First-principles data

DFT-PBE predicts that ordered Sc0.5In0.5N [P4/mmm] (at 6 gigapascals) has a c33 of 329.3 GPa and a c44 of 129.2 GPa.

DFT-PBE predicts that tetragonal lead titanate [P4mm] (-1% (001) biaxial strain) has a theoretical VBM–CBM gap of 1.94 eV.

PBE+U gives Eu4Fe3C6 [R-3m] a maximum local spin moment of 6.870 μB.

PET-OMat-S (machine-learned potential) gives ordered Sn0.5Ge0.25Si0.25 [Pmm2] a lowest Γ-point phonon frequency excluding acoustic modes (imaginary reported as negative) of 57.63 cm-1.

PBE+U predicts that CsVOF4 [Pnma] has a ΔEf of -2.97 eV per atom.

rev-vdW-DF2 gives Zn2Sb2Te5 [P-3m1] (remark: doubtful) a density of states within about 0.2 eV of the Fermi energy of 0.138 states/eV per atom.

PET-OMAD-S (machine-learned potential) gives HfZrNbN3 [P-3m1] (+2% uniaxial strain parallel to [11-20]) an average volume per atom of 11.3 Å³ per atom.

SevenNet-0 (machine-learned potential) gives B4 zinc oxide an average volume per atom of 12.4 Å³ per atom. In the lab, it shows a volume of 11.90 Å³/atom (293 K, diffraction).

DFT-PBEsol predicts that a sheet of Ga6TeSe2S3 (+1.6% uniaxial strain along a shortest lattice vector) has a theoretical lowest direct band-gap energy E_dir of 1.765 eV.

LAK predicts that Hf2TiTaO8 [P2/m] (remark: doubtful: it includes the strain energy of another functional's geometry) has a ΔEf of -3.54 eV per atom.

DFT-PBE predicts that AuLi2AsTe4 [P-42m] has a density of states within about 0.2 eV of the Fermi energy of 0.368 states/eV per atom.

WC gives ordered Sn0.2Si0.8 [Cm] (+0.5% (010) biaxial strain) an average volume per atom of 23.0 Å³ per atom.

DFT-r2SCAN predicts that Na2Li2VO4 [Cmcm] has a magnetization M of 0.11 Bohr magnetons per atom.

DFT-PBEsol predicts that MnCoNi6 [Pmm2] (+2% uniaxial strain parallel to [010]) has a theoretical VBM–CBM gap of 0.00 eV.

SevenNet-0 (machine-learned potential) predicts that Al4TaC4 [P-3m1] has a ΔEf of -0.24 eV per atom.

DFT-PBEsol gives Al3PSb2 [P3m1] (in the Ga3PSb2 lattice) an average nearest-neighbor distance ⟨dNN⟩ of 2.500 angstrom and a mean Al-site bond distance (CN = 4) of 2.557 angstrom.

DFT-PBEsol gives TaAgCo2 [P4/mmm] a mass density of 12.89 g/cc, an average nearest-neighbor distance ⟨dNN⟩ of 2.591 angstrom, a lattice parameter a of 3.956 angstrom, a cell parameter along the c axis of 3.347 angstrom and a mean Ag-site bond distance (CN = 12) of 2.660 angstrom.

PET-OMAD-S (machine-learned potential) gives InPS4 [I-4] an average volume per atom of 24.0 Å³ per atom. Measurements on it find a volume of 23.87 Å³/atom (diffraction).

DFT-HSE06 predicts that VSn2S6 [P-3m1] (+3% uniaxial strain parallel to [0001]) has a magnetization M of 0.11 Bohr magnetons per atom.

DFT-PBE predicts that tungsten triselenide [P6/mmm] has a density of states within about 0.4 eV of the Fermi energy of 0.743 states/eV per atom and a total-energy difference E − E_P4/ncc of 241.9 meV atom⁻¹.

DFT-PBE gives Ta6Cr3Co3C2 [Imm2] an average volume per atom of 13.2 Å³ per atom.

PET-OMAD-S (machine-learned potential) predicts that Bi3Sb [R3m] (+1% (0001) biaxial strain) has a ΔE vs. the undeformed cell of 1.399 meV atom⁻¹ and a mean in-plane stress σ∥ (positive = tensile) of 0.655 GPa.

DFT (LDA) gives AsAlNP [R3m] an arithmetic mean of the Voigt and Reuss shear moduli of 27.67 GPa, an E_VRH of 75.74 GPa, a c11 of 140.4 GPa, a c12 of 122.6 GPa, a c13 of 42.60 GPa and a c33 of 172.8 GPa.

rigid-ion Morse (force field) gives ordered Ca0.5Sr0.5ZrO3 [Cmmm] an arithmetic mean of the Voigt and Reuss shear moduli of 98.66 GPa, an E_VRH of 247.9 GPa, a Poisson's ratio νH in the Hill approximation of 0.257, a polycrystalline P-wave velocity of 7.834 km/s, a polycrystalline shear wave velocity of 4.483 km/s and a Debye temperature from elastic constants of 619.2 K.